molysite (FeCl3): calculated and measured properties

### Density
| source | value | notes |
|---|---|---|
| r2SCAN+rVV10 | 2.95 g/cm³ | calculated |
| rVV10 | 2.946 g/cm³ | calculated |
| r2SCAN+U+rVV10 | 2.92 g/cm³ | calculated |
| DFT (r2SCAN) | 2.76 g/cm³ | calculated |
| r2SCAN+U | 2.72 g/cm³ | calculated |
| lab | 2.898 g/cm³ | 298 K |
| lab | 2.9 g/cm³ | hexagonal, 298 K |
| lab | 2.904 g/cm³ | molysite |
| lab | 2.912 g/cm³ | molysite, calculated from cell, X-ray |

### Volume
| source | value | notes |
|---|---|---|
| rVV10 | 22.85 Å³/atom | calculated |
| DFT (LDA) | 20.42 Å³/atom | calculated |
| r2SCAN+U | 24.71 Å³/atom | calculated |
| r2SCAN+rVV10 | 22.84 Å³/atom | calculated |
| r2SCAN+U+rVV10 | 23.08 Å³/atom | calculated |
| DFT (r2SCAN) | 24.38 Å³/atom | calculated |
| lab | 23.12 Å³/atom | diffraction |
| lab | 23.04 Å³/atom | diffraction |

### Lattice constant c
| source | value | notes |
|---|---|---|
| rVV10 | 16.91 Å | calculated |
| lab | 17.42 Å | molysite |